Calculations on neutral Ta on the Si site (next to 4 Mo, 5 Si and 1 Ta) in Mo2Si8TaW (Pmmm) (24-atom supercell, elemental reference states) with DFT (PBEsol) yield a defect formation energy of 2.56 eV.
With DFT (PBE), we obtain for the (001) surface of wilkmanite (Ni3Se4) (C2/m) (5.3 Å film) a DOS within ~0.2 eV of E_F of 0.826 states/eV per atom.
Calculations on alpha-elemental iron(001) (5.6 Å thick) with AM05 (remark: doubtful: it includes the strain energy of another functional's geometry) yield a surface energy σ of 3.25 J m-2. In the lab, Fe (δ, Im-3m) shows a mean surface energy of 1.91 J/m² (at melting point, in argon, zero creep).
With MACE-MPA-0+D3(BJ) (machine-learned potential), we obtain for W2Se3Te (C2/m) a lowest optical phonon frequency at Γ (imaginary shown as negative) of 19.11 1/cm.
With DFT (PBEsol), we obtain for Ga substituting for Al (site 4 of 5) in WMoAl10 (P312) (1 in 40) an a of 4.877 angstrom, a length of lattice vector c of 8.828 angstrom, an average bond length at the dopant site (12 nearest neighbors) of 2.785 angstrom and a relative change in volume per atom of 0.019 %.
With DFT (PBE), we obtain for the (100) surface of orthorhombic Cu2GeSe3 (Imm2) (6.1 Å film) an average nearest-neighbor distance of 2.379 angstrom, a vertical distance between the film's topmost and bottommost nuclei of 4.511 angstrom and a minimum nearest-neighbour distance of 2.358 angstrom.
Calculations on neutral As on the P site (site 2 of 2) in AsGa3P2 (P3m1) (24-atom supercell, elemental reference states) with SevenNet-l3i5 (machine-learned potential) yield a defect formation energy of 0.12 eV.
Calculations on MgS2SeZn2(11-20) (P3m1) (5.9 Å thick) with DFT (PBEsol) yield a CBM depth below vacuum of 3.43 eV.
With HSE06 hybrid DFT, we obtain for wurtzite indium(III) phosphide a theoretical width of the largest electronic gap close to E_F of 1.674 eV and a theoretical HOMO-LUMO gap of 1.674 eV. Measurements on InP (P63mc) find a band gap of 1.42 eV (nanostructure, 300 K, photoluminescence).
With WC, we obtain for a 2D slab of HfSeTe a vacuum work function of 4.83 eV.
With RPBE, we obtain for a sheet of Ti4S4TeSe3 (P3m1) (3 layers) a theoretical energy gap of 0.00 eV.
Calculations on Ga4Al2Sb3As3 (Cm) with DFT (PBEsol) yield a minimum nearest-neighbour distance of 2.456 angstrom.
With DFT (PBE), we obtain for Si5Ge3 (P-43m) a V/N of 21.6 A^3/atom.
With DFT (PBE), we obtain for a neutral vacant Bi site in tetragonal zircon bismuth orthovanadate (supercell size: 36 atoms) (remark: doubtful: the moment doesn't fit the electron count, so bands are partly filled on this k-mesh) a total spin magnetic moment of the cell of 2.356 Bohr magnetons and a highest spin magnetic moment among all atomic sites of 0.264 Bohr magnetons.
Calculations on N3Nb2RuW(100) (Imm2) (10.5 Å thick) with DFT (PBEsol) yield a DOS within ~0.2 eV of E_F of 0.493 states/eV per atom.
Calculations on magnesium thioindate (MgIn2S4) (Fd-3m) with r2SCAN meta-GGA yield a V/N of 22.5 A^3/atom. When it is measured, the volume is 21.80 Å³/atom (diffraction).
Calculations on BaCdFSb(100) (P4/nmm) (9.3 Å thick) with r2SCAN+D3(BJ) yield an ionisation energy of 3.33 eV.
With r2SCAN meta-GGA, we obtain for the (10-10) surface of indium(III) nitride (InN) (6.1 Å thick) an ionisation energy of 5.30 eV.
Calculations on the neutral H interstitial in CGe3Si4 (Amm2) (supercell size: 32 atoms) with DFT (PBE) yield a maximum change in position of a host atom of 1.537 angstrom.
With PET-OMat-S (machine-learned potential), we obtain for monoclinic cobalt monogermanide a V/N of 13.4 A^3/atom.
With PBE+D3, we obtain for BaGaLiP2 (I-4m2) (remark: doubtful: it includes the strain energy of another functional's geometry) a formation energy of -0.89 eV/atom.
With DFT-LDA, we obtain for the (001) surface of titania(B) (19.0 Å thick) (remark: doubtful: the k-points may have missed a band edge, or a crossing of bands) an ionisation energy of 7.08 eV. In experiments on TiO2 (P42/mnm), the ionisation energy is 7.36 eV (single crystal, (001) face, photoelectron spectroscopy).
Calculations on cubic barium tin oxide (Pm-3m) with DFT (PBEsol) yield a V/N of 14.1 A^3/atom. Experiment gives BaSnO3 (Pm-3m) a volume of 13.87 Å³/atom (diffraction).
With r2SCAN meta-GGA, we obtain for GeNiPd(010) (Amm2) (16.6 Å thick) a DOS within ~0.2 eV of E_F of 0.337 states/eV per atom.